| compound | symmetry | system | functional | theoretical smallest direct gap [eV] | experiment |
|---|---|---|---|---|---|
| MoO2Br2 (molybdenum dibromide dioxide) | Cc, no. 9 | - | DFT (r2SCAN) | 1.307 | - |
| ordered Al0.5In0.5N | P4/nmm, no. 129 | at the lattice parameters of ScInN2 | AM05 | 0.538 | Al0.5In0.5N (alloy, wurtzite, P63mc): optical gap = 2.56 eV (film, sputtered on sapphire, degenerate n-type 10^20-10^21 cm-3, Burstein-Moss shifted) |
| AsSbSTe2 | - | two-dimensional crystal | PW91 | 0.816 | - |
| SbTaBr8 | P2/m, no. 10 | - | HSE06@PBE | 1.223 | - |
| BaSrTi2O6 | P4/mmm | at 6 GPa | DFT-PBE | 1.937 | BaSrTi2O6 (alloy, Pm-3m): smallest direct gap = 3.96 eV (film, optical transmittance) |
| InGaP2 | Cm | - | HSE06@PBE | 1.885 | Ga0.5In0.5P (alloy, F-43m): band gap = 1.98 eV |
| MgZnO2 | P3m1 | +1.5% biaxial strain in the (0001) plane, other dimensions held | HSE06@PBE | 3.608 | MgZnO2 (alloy, P63mc): band gap = 4.5 eV (film) |
| RuS2 (ruthenium disulfide) | Pnnm, no. 58 | - | SCAN | 1.599 | RuS2 (Pa-3): smallest direct gap = 1.85 eV |
| cubic perovskite YAlO3 | Pm-3m | at 5 GPa | GW (G0W0@PBE) | 5.368 | - |
| corundum-type gallium oxide | - | - | HSE06@PBE | 4.610 | smallest direct gap = 5.3 eV (α (corundum)) |
| rocksalt sodium iodide | - | at 1 GPa | hybrid DFT (HSE06) | 4.859 | NaI (Fm-3m) at ambient pressure: band gap = 5.96 eV (from Wannier series limit, n=1 and 2 lines, optical exciton series) |
| Cs2TlInF6 | Fm-3m, no. 225 | - | DFT (r2SCAN) | 5.143 | - |
| In2SeS | - | sheet | PBE+D3 | 1.713 | - |
| Cd2Zn3SeTe4 | R3m | - | B3LYP | 1.624 | - |
| SrO2 (strontium peroxide) | I4/mmm, no. 139 | - | hybrid DFT (HSE06) | 4.678 | - |
| SiGe | Cc | - | PBE0@PBE | 1.736 | - |
| Pb2HfTiO6 | P4mm, no. 99 | - | hybrid DFT (HSE06) | 3.990 | - |
| PbGeSeTe | R3m | - | DFT-PBEsol | 0.398 | - |
| In2Al2P3As | Pm, no. 6 | - | r2SCAN+rVV10 | 1.374 | - |
| Mg2SnGeN4 | Pc | +1% uniaxial strain along [001] | HSE06@PBE | 2.976 | - |
| ordered Sc0.625In0.375N | Pmm2, no. 25 | uniaxially strained by +1.6% along [010] | DFT-PBE | 0.982 | - |
| Hf2ZrSSe5 | P3m1, no. 156 | +0.5% equibiaxial strain in (0001) | HSE06@PBE | 1.949 | - |
| LiBiV4O12 | P-1, no. 2 | - | PBE0 | 3.407 | - |
| KLiAu2S2 | Amm2 | +1.6% biaxial strain in the (001) plane, other dimensions held | HSE06@PBE | 2.989 | - |